First-principles data

HgZnBe2Te4 [P-4m2] was studied in r²SCAN+rVV10, where its volume equals 26.7 Å³ per atom.
Within r²SCAN+rVV10, Rb$_2$AgInSb$_2$ [Ibam] is found to have a volume of 33.1 Å³ per atom.
Within r2SCAN meta-GGA, SrCaF [P4/nmm] is found to have a volume of 33.3 Å³ per atom.
Within DFT (PBEsol), Rh4Pd6CdSi5 [Pm] is found to have a volume of 14.0 Å³ per atom.
Within HSE06 hybrid DFT, MgZrN$_2$ [R$\bar{3}$m] is found to have a volume of 11.4 Å³ per atom.
Within r2SCAN meta-GGA, TiNi$_8$Ga$_3$ [Pm] is found to have a volume of 11.5 Å³ per atom.
Ba4Pd2Ge [I-42d] was studied in r2SCAN meta-GGA, where its volume equals 34.8 Å³ per atom.
Within r2SCAN meta-GGA, HgB$_2$S$_2$ [P$\bar{3}$m1] is found to have a volume of 16.8 Å³ per atom.
Within r²SCANh, Cu$_2$TiTe$_3$ [Pmmn] is found to have a volume of 27.4 Å³ per atom. In the lab, Cu2TiTe3 (C2/m) shows a volume of 23.34 Å³/atom (diffraction).
Within vdW-DF-cx, Re2SeS3 [P-1] is found to have a volume of 18.8 Å³ per atom.
CdAs$_2$Cl$_2$ [R$\bar{3}$m] was studied in r²SCAN+D4, where its volume equals 25.6 Å³ per atom.
Within r2SCAN meta-GGA, La$_2$Hf$_2$O$_5$S$_2$ [I4/mmm] is found to have a volume of 17.8 Å³ per atom.
K$_2$NaAgAl$_4$S$_8$ [P2$_1$/c] was studied in r²SCAN+rVV10, where its volume equals 22.5 Å³ per atom.
Within r2SCAN meta-GGA, K4NaCo12Te12 [Cmmm] is found to have a volume of 25.8 Å³ per atom.
NaTaSe$_2$ [P6$_3$/mmc] was studied in r2SCAN meta-GGA, where its volume equals 20.2 Å³ per atom.
Ga$_7$AlSb$_4$As$_4$ [Pm] was studied in r²SCAN+rVV10, where its volume equals 25.4 Å³ per atom.